DFT results

At the HSE06 hybrid DFT level, CoF3 (cobaltic fluoride) (space group C2/c, No. 15) shows a calculated bandgap of 4.11 eV.
According to HSE06 hybrid DFT, InRb7Ge8Te12 (space group R3, No. 146) has a calculated bandgap of 1.49 eV.
At the r2SCAN meta-GGA level, CrScBa2N4 (space group P-1, No. 2) shows a calculated bandgap of 0.17 eV.
At the r2SCAN+U level, TiO2 (titanium(IV) oxide) (space group P-31m, No. 162) shows a calculated bandgap of 2.44 eV. When TiO2 (TiO2(B)) is measured, the band gap is 3.0 eV (n-type).
According to r2SCAN meta-GGA, UCr2O6 (space group P-31m, No. 162) has a calculated bandgap of 0.88 eV.
According to HSE06 hybrid DFT, VCs4S5 (space group C2/m, No. 12) has a calculated bandgap of 2.24 eV.
According to HSE06 hybrid DFT, SeO2 (space group Cccm) has a calculated bandgap of 5.21 eV.
At the r2SCAN meta-GGA level, Y3Gd2CaNaO5Br2Cl4 (space group Cm, No. 8) shows a calculated bandgap of 0.47 eV.
At the r2SCAN meta-GGA level, K3NaSeSCO3 (space group P1, No. 1) shows a calculated bandgap of 2.16 eV.
At the r2SCAN+rVV10 level, Bi2O4Se2 (space group C2/m, No. 12) shows a calculated bandgap of 0.68 eV.
At the r2SCAN meta-GGA level, CuLiNaOF2 (space group P1, No. 1) shows a calculated bandgap of 0.33 eV.
According to HSE06 hybrid DFT, TcSrO3 (space group Cmc2_1, No. 36) has a calculated bandgap of 2.85 eV.
According to r2SCAN meta-GGA, IrHfPtO6 (space group P4_2nm, No. 102) has a calculated bandgap of 0.36 eV.
According to r2SCAN+rVV10, TiPtBiO6 (space group P2_1/c, No. 14) has a calculated bandgap of 0.00 eV.
At the r2SCAN meta-GGA level, SrGaS3 (space group P21/c) shows a calculated bandgap of 2.87 eV.
At the r2SCAN meta-GGA level, RuInO3 (space group P6_322, No. 182) shows a calculated bandgap of 0.00 eV.
At the r2SCAN+U level, MnGeO5B (space group P2_1/c, No. 14) shows a calculated bandgap of 0.89 eV.
According to HSE06 hybrid DFT, ordered Mg0.25Zn0.75Te (space group I-42m, No. 121) has a calculated bandgap of 2.35 eV. When Mg0.25Zn0.75Te (alloy, F-43m) is measured, the band gap is 2.4 eV (UV-vis-NIR transmittance).
At the HSE06 hybrid DFT level, Ba4Mo2TcO12 (space group R-3m) shows a calculated bandgap of 2.16 eV.
According to r2SCAN meta-GGA, Be2Cd3O5 (space group Pca2_1, No. 29) has a calculated bandgap of 0.00 eV.
At the r2SCAN+rVV10 level, MgSe (magnesium selenide) (space group Pm-3n, No. 223) shows a calculated bandgap of 2.87 eV. When MgSe (zinc blende, F-43m) is measured, the band gap is 4.05 eV (300 K).
According to r2SCAN meta-GGA, KAuO2 (potassium aurate(III)) (space group Cmce, No. 64) has a calculated bandgap of 2.03 eV.
According to HSE06 hybrid DFT, ordered GeSe0.5S0.5 (space group P2_1/c, No. 14) has a calculated bandgap of 0.86 eV. When GeSe0.5S0.5 (alloy, Pnma) is measured, the band gap is 1.38 eV (polarised absorption and photoreflectance).
At the HSE06 hybrid DFT level, AlInNi2O5 (space group C2/m, No. 12) shows a calculated bandgap of 2.78 eV.
At the r2SCAN meta-GGA level, MoGa2O5 (space group P-1, No. 2) shows a calculated bandgap of 0.69 eV.
According to r2SCAN+rVV10, V2OS3 (space group Cc, No. 9) has a calculated bandgap of 0.00 eV.
At the HSE06 hybrid DFT level, Mn2Ba2O5 (space group Ama2, No. 40) shows a calculated bandgap of 3.13 eV.
At the DFT (PBEsol) level, Ni2Pd4In (space group Cmmm) shows a calculated bandgap of 0.00 eV.
At the vdW-DF3-opt2 level, AgSbTeS (space group Pnma) shows a calculated bandgap of 0.33 eV.
At the HSE06 hybrid DFT level, TbIrH3 (space group Cmcm) (remark: 4f levels left out) shows a calculated bandgap of 0.00 eV.
At the HSE06 hybrid DFT level, MgV3O9 (space group C2/c) shows a calculated bandgap of 1.12 eV.
According to r2SCAN+rVV10, SnLa2O5 (space group Pccn, No. 56) has a calculated bandgap of 2.58 eV.